At the DFT-PBEsol level, Ir8GeSi7 (Cm) shows a ΔEf of -0.68 eV per atom. According to DFT-PBEsol, Ge3Hf3N8 (R3) (remark: doubtful) has a ΔEf of -0.70 eV per atom. According to DFT-PBE, Ru3PtTiSi5 (P4mm) has a ΔEf of -0.51 eV per atom. At the MS2 level, LiAu2SbI6 (P4/m) (remark: doubtful: it includes the strain energy of another functional's geometry) shows a ΔEf of -0.03 eV per atom. At the DFT (LDA) level, BaGeBr4 (P4/nmm) (remark: doubtful: it includes the strain energy of another functional's geometry) shows a ΔEf of -1.62 eV per atom. According to DFT (LDA), the Th-Pt compound ThPt2 (Fd-3m) has a ΔEf of -1.02 eV per atom. According to DFT-PBEsol, RhSb3 (rhodium triantimonide) (Im-3) (remark: doubtful: it includes the strain energy of another functional's geometry) has a ΔEf of -0.40 eV per atom. In the lab, it shows a formation enthalpy of -140 kJ/mol (give or take 0.022, by direct synthesis calorimetry). According to optB86b-vdW, H4FeMnO4 (P2/m) (remark: not the ground state; doubtful: it includes the strain energy of another functional's geometry) has a ΔEf of -1.06 eV per atom. At the DFT (LDA) level, magnesium cadmium oxide (MgCd3O4) (Amm2) (remark: doubtful: it includes the strain energy of another functional's geometry) shows a ΔEf of -1.60 eV per atom. According to DFT-r2SCAN, scandium iron telluride (Sc6FeTe2) (P-62m) has a ΔEf of -0.64 eV per atom. At the DFT (LDA) level, WSSe (R3m) shows a ΔEf of -0.81 eV per atom. According to PET-OMat-S+D3(BJ) (machine-learned potential), scandium indium nitride (Sc4InN5) (Immm) has a ΔEf of -1.66 eV per atom. According to DFT (LDA), SnSi7C5Ge3 (Pm) (remark: doubtful: it includes the strain energy of another functional's geometry) has a ΔEf of 0.40 eV per atom. According to MACE-MPA-0 (machine-learned potential), AlTaO4 (aluminum tantalate) (P-1) (P-1 order with 53% unlike pairs) has a ΔEf of -3.07 eV per atom. According to DFT (LDA), Bi4PO4Cl (C2/m) has a ΔEf of -0.95 eV per atom. According to DFT-PBEsol, BTaO4 (I4_1/amd) has a ΔEf of -2.83 eV per atom. At the DFT-PBEsol level, V3Re (P4/mmm) shows a ΔEf of -0.26 eV per atom. According to LAK, cubic perovskite potassium tantalate has a ΔEf of -3.04 eV per atom. When KTaO3 (Pm-3m) is measured, the formation enthalpy is -1408 kJ/mol (perovskite, powder, calorimetry). According to DFT-PBE, cubic potassium hexabromorhenate (remark: not the ground state) has a ΔEf of -1.07 eV per atom. When it is measured, the formation enthalpy is -1.193 eV/atom (single crystal, 298 K). According to PBE+D3(BJ), CdS (cadmium sulfide) (P-6m2) has a ΔEf of -0.42 eV per atom. When CdS (P63mc) is measured, the formation enthalpy is -161.9 kJ/mol (single crystal, 298 K). At the PBEsol+D3 level, CsO3Cl (P2_1/m) shows a ΔEf of -1.05 eV per atom. As measured, CsO3Cl (R3m) has a formation enthalpy of -411.7 kJ/mol (298.15 K, National Bureau of Standards evaluation of thermochemical measurements). According to PBE+D3(BJ), In3GaP3Sb (Pmm2) (remark: doubtful: it includes the strain energy of another functional's geometry) has a ΔEf of -0.14 eV per atom. According to DFT-PBEsol, Sn3Si5C4 (P3m1) has a ΔEf of 0.51 eV per atom. According to DFT (LDA), Hf2ZrCN2 (Imm2) has a ΔEf of -1.85 eV per atom.